Ti4Nb2Te6Se3 (Cm) by r²SCAN+D4 → formation enthalpy -0.9 eV per atom
Cs2AgTeCl (P6_3/mmc) by DFT-HSE06 → calculated band-gap energy 1.7 eV
GdBO3 (P21/c) by DFT-r2SCAN → calculated band-gap energy 4.7 eV
K2Cu(CO3)2 (C2/m) by DFT-r2SCAN → maximum magnetic moment on an individual atom 0.67 μ_B, saturation magnetisation μ_0M_s 0.08 T, energy gain of the FM state over the most stable alternative spin configuration 0.0 meV per magnetic atom
Heusler Co2VAl by DFT-PBE → magnetization M 0.5 μB per atom; vs measured: saturation moment per atom = 0.4875 μB
ZrNbSi (P-62m) by DFT-r2SCAN → formation enthalpy -0.7 eV per atom
Mn7O12 (P-1) by r²SCAN+U → saturation magnetisation μ_0M_s 0.00 T
BaNiS2 (P4/nmm) by DFT-r2SCAN → magnetization M 0.0 μB per atom
Ce6GdTh (I4mm) by DFT-r2SCAN → crystallographic density D_x 8.57 g/cm^3, decomposition energy ΔE_d (compound minus competing phases) 70 meV atom⁻¹, cohesive energy per atom 4.15 eV per atom, total DOS at the Fermi energy 1.87 per eV per atom
TbIrBe2Si (I4mm) by DFT-PBE → formation enthalpy -0.5 eV per atom
double perovskite LiLa2NbO6 by DFT-PBE → crystallographic density D_x 5.95 g/cm^3, decomposition energy ΔE_d (compound minus competing phases) 16 meV atom⁻¹, cohesive energy per atom 6.63 eV per atom
ordered Ba0.5Ca0.5Cl2 (C2/c) by DFT-PBEsol → isochoric thermal pressure coefficient γ_V at 300 K calculated with PBEsol 1.67 MPa/K
orthorhombic MoRuP, ISPIN = 1 by DFT-r2SCAN → crystallographic density D_x 9.39 g/cm^3, cohesive energy per atom 5.66 eV per atom, total DOS at the Fermi energy 0.788 per eV per atom
Li2NiAs (P4/nmm) by DFT-r2SCAN → crystallographic density D_x 4.89 g/cm^3, decomposition energy ΔE_d (compound minus competing phases) 144 meV atom⁻¹, cohesive energy per atom 3.15 eV per atom, total DOS at the Fermi energy 0.43 per eV per atom
CrMoF6 (P2_1/c) by DFT-r2SCAN → average volume per atom 13 Å^3/atom
NaLiCr2F6 (Pc) by DFT-r2SCAN → maximum magnetic moment on an individual atom 3.09 μ_B, saturation magnetisation μ_0M_s 0.00 T, energy gain of the FM state over the most stable alternative spin configuration -0.7 meV per magnetic atom
CoRhPd6 (Fm-3m) by DFT-r2SCAN → magnetization M 0.6 μB per atom
CaNi2O4 (Imma) by r²SCAN+U → crystallographic density D_x 4.69 g/cm^3, decomposition energy ΔE_d (compound minus competing phases) 115 meV atom⁻¹
Zr2PdIn8 (P4/mmm), ISPIN = 1 by DFT-r2SCAN → compression modulus 83 GPa
potassium scandium tungstate (P-3m1) by DFT-r2SCAN → calculated band-gap energy 4.6 eV
TcBe2 (P6_3/mmc) by DFT-r2SCAN → shear modulus 169 GPa, Young modulus 405 GPa
NaLi3Pt2Bi2 (R3m) by DFT-r2SCAN → average volume per atom 19 Å^3/atom
Li3CaMg2N3 (R3m) by DFT-r2SCAN → average volume per atom 12 Å^3/atom
K2AgBi (Cmcm) by DFT-r2SCAN → calculated min. direct gap 1.39 eV
Ag3MnF6 (C2/m) by r²SCAN+U → average volume per atom 16 Å^3/atom
TlAl2AsO6 (P312) by DFT-r2SCAN → calculated min. direct gap 4.17 eV
(PCl3)(BrCl) (Cm) by HSE06+D3 → formation enthalpy -0.6 eV per atom
Ac2RuPd (Fm-3m) by DFT-r2SCAN → magnetization M 0.0 μB per atom
K2NaGaAs2 (Ibam) by rev-vdW-DF2 → crystallographic density D_x 3.26 g/cm^3, decomposition energy ΔE_d (compound minus competing phases) -51 meV atom⁻¹; vs measured: density = 3.25 g/cm³ (X-ray density)
RbTl2VO4 (P21/m) by r²SCAN+rVV10 → average volume per atom 19 Å^3/atom
Cs2Pb2O5 (C2/m) by DFT-r2SCAN → formation enthalpy -1.1 eV per atom
BaAc2SeF6 (P-3m1) by r²SCANh → calculated band-gap energy 4.6 eV